1. Cd₃HgZn₄Se₈ (R3m, No. 160), at 1.5 GPa: DFT (r2SCAN) electron effective mass m* 0.09 mₑ
2. Cs2NaCrF6 (Fm-3m): DFT (PBEsol) average volume per atom 16 A^3/atom; vs measured: Cs2NaCrF6 (R-3m): volume 17.06 Å³/atom (diffraction)
3. V₂CrIr₂CuGa₂ (P-4m2, No. 115): MACE-MPA-0 (machine-learned potential) formation energy from the elements -0.3 eV/atom
4. HfFeIr2 (P4/mmm): mTASK magnetic moment per atom 0.8 Bohr magnetons per atom
5. Eu4MgZn3Ge4 (Imm2): SevenNet-0 (machine-learned potential) average volume per atom 24 A^3/atom
6. Ca₃Ga₂O₆ (I4/mmm, No. 139), +2% uniaxial strain parallel to [100]: DFT (r2SCAN) median energy of optical transitions 9.080 eV, elastic strain energy 0.631 meV atom⁻¹, uniaxial stress σ (positive in tension) 0.918 GPa
7. CaSc2FeO6 (R-3): DFT (r2SCAN) magnetic moment per atom 0.2 Bohr magnetons per atom
8. vacancy-ordered double perovskite Rb2TeCl6 (Fm-3m): DFT (PBEsol) average ε∞ 3.433, long-wavelength index of refraction (isotropic average) 1.853, optical birefringence (extraordinary minus ordinary) 0.000; vs measured: refractive index 1.867 (powder, at 589 nm, grain immersion in white light)
9. AgZn₅ (Cmmm, No. 65), -1.5% uniaxial strain parallel to [010]: DFT (r2SCAN) unit-cell edge length a 3.892 Å, b lattice parameter 11.64 Å, c-axis lattice parameter 3.853 Å, mass density 8.271 g/cm^3, mean NN distance 2.692 Å, minimum first-shell distance around Zn 2.669 Å
10. C₁₄H₁₈Ag₂Cl₄N₂ (C2/m, No. 12): TPSS (remark: doubtful) orientationally averaged effective hole mass (harmonic average) 3.087 mₑ
11. Sn₂SeTe (Pmn2₁, No. 31): DFT (LDA) (remark: doubtful) electron effective mass m* 0.23 mₑ
12. Mn₄AlC₂As (P-6m2, No. 187), spin-restricted: GAM density of states N(E) averaged over approximately EF ± 0.2 eV 1.313 states/eV per atom, energy difference ΔE with respect to the ferromagnetically initialised state 467.2 meV per Mn atom
13. RhBiSe (P2₁3, No. 198), at 3 GPa: DFT (r2SCAN) (remark: doubtful: the result may have an error that comes from the set-up or the analysis) electron effective mass m* 1.04 mₑ
14. ZrIr₂SiGe (I4mm, No. 107): DFT (r2SCAN) formation energy from the elements -0.8 eV/atom
15. CaInAlSe₄ (I-4, No. 82), -2% isotropic strain within the (100) plane: DFT (PBEsol) elastic strain energy 3.714 meV atom⁻¹, mean in-plane normal stress in the tension-positive convention -1.087 GPa
16. InAlPSb (P2₁/m, No. 11), +1% isotropic strain within the (001) plane: HSE12s computed band gap Eg 0.0 eV
17. Al₅InP₂As₄ (P3m1, No. 156), -1% uniaxial strain parallel to [1-100]: DFT (PBEsol) average volume per atom 23 A^3/atom
18. Ti₅WCo₄ (P4/mmm, No. 123), at 5 GPa: DFT (r2SCAN) density of states N(E) averaged over approximately EF ± 0.2 eV 0.958 states/eV per atom
19. WSI₄ (P-1, No. 2): rev-vdW-DF2 average volume per atom 34 A^3/atom
20. Pt₅Cu₇ (Cmmm, No. 65): SevenNet-l3i5 (machine-learned potential) B0 198 GPa
21. MgSn₃Se₃Te (Pmm2, No. 25): DFT (r2SCAN) formation energy from the elements -0.6 eV/atom
22. HgCN₂ (P2₁/c, No. 14), -1.5% (001) biaxial strain, out-of-plane dimension fixed: DFT (LDA) computed minimum direct energy gap 2.054 eV
23. Cu₂FeAlO₄ (P-31m, No. 162): DFT (r2SCAN) magnetic moment per atom 0.6 Bohr magnetons per atom
24. CaAuP (P-6m2, No. 187): PET-OMat-S (machine-learned potential) (remark: without LO-TO splitting) highest-frequency Γ mode without LO–TO splitting 233 cm⁻¹
25. C40 NbSi₂: DFT (PBEsol) B0 188 GPa; vs measured: bulk modulus 191.5 GPa (single crystal, resonant ultrasound spectroscopy)
26. Sc₄S₄TeSe (C2/m, No. 12): r²SCAN+D3(BJ) formation energy from the elements -2.0 eV/atom
27. NaSbSe₂ (R-3m, No. 166): DFT (PBEsol) C33 53.71 GPa, C44 23.25 GPa, νH 0.255, polycrystalline longitudinal elastic wave velocity vl 3.765 km/s, vt (polycrystal) 2.158 km/s, elastic Debye temperature θD 242.9 K
28. LiNi₂ (Imma, No. 74): DFT (r2SCAN) average volume per atom 11 A^3/atom
29. V4ZnAlC2 (P-6m2), +3% uniaxial strain along [1-100]: OFR2 density of states N(E) averaged over approximately EF ± 0.2 eV 0.594 states/eV per atom
30. Cd₄SeTeS₂ (Amm2, No. 38), +0.8% isotropic strain within the (100) plane: DFT (PBEsol) average volume per atom 28 A^3/atom
31. GaN (R3m, No. 160), constrained to the AlN lattice: DFT (PBEsol) computed minimum direct energy gap 2.316 eV; vs measured: unstrained GaN (wurtzite, P63mc): band gap 3.3 eV
32. C₁₄H₁₂Ag₂F₆N₄O₄ (P-1, No. 2): HSE06+D3(BJ) formation energy from the elements -0.6 eV/atom